Calculated properties

When a freestanding sheet of GaTe (biaxially strained in plane by +1.5%) is calculated with WC, the hole eff. mass (directional harmonic avg.) is 1.492 m_0.

We ran PBE+D3(BJ) on PbSnPSb (space group R3m) and found that its hole eff. mass (directional harmonic avg.) is 0.261 m_0.

We ran revTPSS on Li₂TaNbO₆ (space group R3̄) (remark: doubtful) and found that its hole eff. mass (directional harmonic avg.) is 0.796 m_0.

When Ba₂LaNbS₆ (space group C2/m) (+1.6% biaxial strain parallel to (001)) is calculated with WC, the hole eff. mass (directional harmonic avg.) is 1.256 m_0.

Experimentally, unstrained HFeO2 (Pnma) has an ordered moment of 3.64 μB (for Fe, 64.8 K, neutron powder diffraction). We ran DFT-PBE on goethite (HFeO₂) (uniaxial [100] strain of +1.5%) and found that its hole eff. mass (directional harmonic avg.) is 1.485 m_0, its largest atomic spin magnetic moment is 3.407 μB, its E_strain is 0.894 meV per atom and its uniaxial normal stress (compression negative) is 2.153 GPa.

We ran DFT-PBEsol on ordered Cd₀.₈Zn₀.₂Te (space group Cm) and found that its hole eff. mass (directional harmonic avg.) is 0.150 m_0.

We ran DFT (LDA) on Ta2O5 (space group Pmm2) (-0.8% biaxial strain in the (001) plane) and found that its hole eff. mass (directional harmonic avg.) is 1.880 m_0, its E_strain is 2.192 meV per atom and its avg. in-plane stress (+ = tension) is -3.295 GPa.

We ran DFT (LDA) on Sc₆InN₇ (space group Immm) ([100]–[001] shear strain: +2.25%) (remark: doubtful: the gap is so narrow that the bands may be inverted) and found that its hole eff. mass (directional harmonic avg.) is 0.436 m_0.

When Ba2HfZrO6 (space group P4/mmm) is calculated with DFT (LDA) (remark: doubtful), the hole eff. mass (directional harmonic avg.) is 1.169 m_0.

We ran DFT-PBE on HfWO₅ (space group Pmn2₁) (+1% biaxial strain parallel to (010)) and found that its hole eff. mass (directional harmonic avg.) is 3.522 m_0, its E_strain is 3.084 meV per atom and its avg. in-plane stress (+ = tension) is 3.577 GPa.

We ran DFT-PBEsol on BaSrTi₂O₆ (space group P4/mmm) (remark: doubtful) and found that its hole eff. mass (directional harmonic avg.) is 1.149 m_0.

When Pb₂HfTiO₆ (space group R3m) is calculated with WC, the hole eff. mass (directional harmonic avg.) is 0.521 m_0.

When B₃P₂As (space group Imm2) is calculated with rev-vdW-DF2, the hole eff. mass (directional harmonic avg.) is 0.281 m_0, the G_VRH is 149.2 GPa, the polycrystalline Young's modulus (Hill) is 336.0 GPa, the ν_VRH is 0.127 and the empirically estimated Vickers hardness is 22.52 GPa.

When Sb₄Se₃SI₄ (space group Pm) is calculated with PBE+D3(BJ), the hole eff. mass (directional harmonic avg.) is 0.991 m_0.

We ran DFT-PBE on ordered Hf₀.₅Ti₀.₅O₂ (space group P2/c) (+1% [001] uniaxial strain, lateral dimensions fixed) (remark: doubtful) and found that its hole eff. mass (directional harmonic avg.) is 1.662 m_0.

When BaGa₂O₄ (space group Cc) is calculated with DFT-PBEsol, the hole eff. mass (directional harmonic avg.) is 1.395 m_0.

When smithsonite (ZnCO3) (space group R-3c) (+1.5% biaxial strain in the (0001) plane, other dimensions held) is calculated with DFT-PBEsol, the hole eff. mass (directional harmonic avg.) is 1.688 m_0, the E_strain is 4.208 meV per atom and the avg. in-plane stress (+ = tension) is 5.202 GPa.

When Sr₂HfZrO₆ (space group Pmm2) (in the Sr₂HfTiO₆ lattice) is calculated with DFT-PBE (remark: doubtful), the hole eff. mass (directional harmonic avg.) is 1.299 m_0.

We ran GLLB-SC on ordered Ge₀.₂₅Si₀.₇₅O₂ (space group Pmmm) (+0.8% biaxial strain parallel to (001)) and found that its hole eff. mass (directional harmonic avg.) is 1.470 m_0.

We ran DFT (LDA) on GeSiN₂O (space group Cc) (+1.5% biaxial strain parallel to (010)) and found that its hole eff. mass (directional harmonic avg.) is 3.515 m_0.

When antifluorite K₂Se (-1.5% biaxial strain parallel to (001)) is calculated with DFT-r2SCAN (remark: doubtful), the hole eff. mass (directional harmonic avg.) is 2.903 m_0.

When SnS2 (space group Fd-3m) (+0.75% biaxial strain in the (001) plane) is calculated with DFT-PBE (remark: doubtful), the hole eff. mass (directional harmonic avg.) is 1.029 m_0.

We ran DFT-r2SCAN on α-GaF₃ (remark: doubtful: two programs disagree under PBEsol) and found that its hole eff. mass (directional harmonic avg.) is 4.589 m_0.

We ran DFT-PBEsol on Hf₂SiN₄ (space group I4̄2d) (in the Ge₂SiN₄ lattice) and found that its hole eff. mass (directional harmonic avg.) is 1.333 m_0.

We ran DFT-r2SCAN on a freestanding sheet of ordered W₀.₂₅Mo₀.₇₅O₃ and found that its hole eff. mass (directional harmonic avg.) is 1.155 m_0.

When LaYBr₃Cl₃ (space group P6̄) ((0001) plane strained biaxially by +2.25%, remaining dimensions unchanged) is calculated with DFT-r2SCAN (remark: doubtful), the hole eff. mass (directional harmonic avg.) is 1.125 m_0.

When HfCl₄ (space group P2/c) is calculated with optB88-vdW (remark: doubtful), the hole eff. mass (directional harmonic avg.) is 1.653 m_0.

We ran DFT-PBE on Pb₂SnS₄ (space group Ama2) and found that its hole eff. mass (directional harmonic avg.) is 0.953 m_0.

We ran GFN1-xTB (tight binding) on GeSi2N4 (space group Cc) (-1% uniaxial strain along [001]) (remark: doubtful) and found that its hole eff. mass (directional harmonic avg.) is 2.771 m_0.

We ran DFT-PBEsol on ScGaN₂O₈ (space group P4̄) (remark: doubtful) and found that its hole eff. mass (directional harmonic avg.) is 5.792 m_0.

When CaAl₂HfO₆ (space group P4/mmm) (in the SrAl₂HfO₆ lattice) is calculated with DFT-PBE (remark: doubtful), the hole eff. mass (directional harmonic avg.) is 0.837 m_0.

When monoclinic ZrO2 (space group P21/c) (+1.5% uniaxial strain along [010]) is calculated with DFT-PBE (remark: doubtful), the hole eff. mass (directional harmonic avg.) is 3.073 m_0.